First-principles data

* ZrNi2Ag3 in P6/mmm, in the unit cell of ZrNi2Zn3: LDA net magnetization 0.00 μB per atom
* Rb2TaMnF6 in Fm-3m: PBEsol+U (remark: doubtful: a reported test of magnetic order or of stability may not show what is said of it) net magnetization 0.21 μB per atom
* L12 FePt3, -0.8% isotropic strain within the (001) plane: WC (remark: not the ground state) net magnetization 1.06 μB per atom [expt.: unstrained Fe0.25Pt0.75 (alloy, Fm-3m): saturation moment per atom 0.94 μB (4.2 K, magnetization)]
* Li2CrO2 in P-3m1: r2SCAN+SOC (remark: not the ground state) net magnetization 0.59 μB per atom